Calculated properties

GFN1-xTB (tight binding) predicts that ordered Si0.5Ge0.5 (Pmm2) (under biaxial strain of +3% in the (001) plane) has an atomic volume of 24 Å³ per atom.
DFT (PBEsol) predicts that α-Si3N4 (P31c) (-0.5% biaxial strain in the (11-20) plane) has an atomic volume of 10 Å³ per atom. As measured, unstrained Si3N4 (P31c) has a volume of 10.49 Å³/atom (diffraction).
DFT (PBE) predicts that SiO2 (P6222) (+1% biaxial strain in the (0001) plane) has an atomic volume of 14 Å³ per atom. When unstrained SiO2 (P6222) is measured, the volume is 13.23 Å³/atom (diffraction).
DFT (PBEsol) gives chromium dichloride (Pnn2) (under biaxial strain of -0.8% in the (001) plane) an atomic volume of 21 Å³ per atom. As measured, unstrained CrCl2 (Pnnm) has a volume of 22.88 Å³/atom (diffraction).
PET-OMat-S (machine-learned potential) predicts that Fe2Ni (P-3m1) (-2% biaxial strain in the (0001) plane) has an atomic volume of 11 Å³ per atom.
SevenNet-l3i5 (machine-learned potential) predicts that Ir3NiGeSi3 (Pm) has an atomic volume of 14 Å³ per atom.
GFN1-xTB (tight binding) gives Ga2AlAs3 (P3m1) (under biaxial strain of -1.5% in the (0001) plane) an atomic volume of 23 Å³ per atom.
DFT (PBEsol) predicts that RuNiAl2 (P4/mmm) (under biaxial strain of -3% in the (001) plane) has an atomic volume of 12 Å³ per atom.
DFT (PBE) predicts that ordered Si0.5Ge0.25Sn0.25 (Pmm2) (under biaxial strain of -1.6% in the (001) plane) has an atomic volume of 24 Å³ per atom.
PET-OMat-S+D3(BJ) (machine-learned potential) predicts that fluorite CdF2 (Fm-3m) has an atomic volume of 14 Å³ per atom. Experiment gives it a volume of 13.03 Å³/atom (diffraction).
rigid-ion Morse (force field) gives Ruddlesden-Popper distrontium stannate (I4/mmm) an atomic volume of 15 Å³ per atom.
CHGNet 0.3.0 (machine-learned potential) predicts that cubic dipotassium hexabromorhenate (remark: not the ground state) has an atomic volume of 33 Å³ per atom. Experimentally, it has a volume of 31.65 Å³/atom (diffraction).
MACE-MPA-0 (machine-learned potential) gives ordered Ba0.5Sr0.5HfO3 (P4/mmm) (under biaxial strain of -0.8% in the (001) plane) an atomic volume of 14 Å³ per atom.
DFT (PBEsol) gives Al3AsSb2 (Cc) an atomic volume of 27 Å³ per atom.
SevenNet-0 (machine-learned potential) predicts that Sr2HfNbO6 (P4/mmm) (at 6 gigapascals) has an atomic volume of 13 Å³ per atom.
SevenNet-l3i5 (machine-learned potential) gives orthorhombic magnesium germanium nitride (Pna2_1) (uniaxial [001] strain of +1.5%) an atomic volume of 12 Å³ per atom.
SevenNet-l3i5 (machine-learned potential) predicts that Cu2NBr (P-4m2) has an atomic volume of 17 Å³ per atom.
DFT (PBEsol) gives ordered MnS0.5Se0.5 (C2/m) an atomic volume of 17 Å³ per atom.
DFT (PBE) gives dicopper telluride (Fm-3m) an atomic volume of 20 Å³ per atom.
DFT (PBEsol) gives scandium orthoaluminate (R32) (R3 site ordering, fraction of unlike pairs = 29%) an atomic volume of 10 Å³ per atom. When ScAlO3 (Pnma) is measured, the volume is 9.30 Å³/atom (diffraction).
DFT (r2SCAN) predicts that Ag6ZnSi (Pmm2) (under biaxial strain of +2.25% in the (001) plane) has an atomic volume of 17 Å³ per atom.
DFT (PBE) gives orthorhombic zinc germanium dinitride (under biaxial strain of +0.5% in the (001) plane) an atomic volume of 12 Å³ per atom. In experiments on unstrained ZnGeN2 (Pna21), the volume is 11.40 Å³/atom (diffraction).
rev-vdW-DF2 gives ordered GeS0.25Se0.5Te0.25 (Pm) an atomic volume of 24 Å³ per atom.
DFT (r2SCAN) gives SrLaNi2S6 (Fm-3m) an atomic volume of 19 Å³ per atom.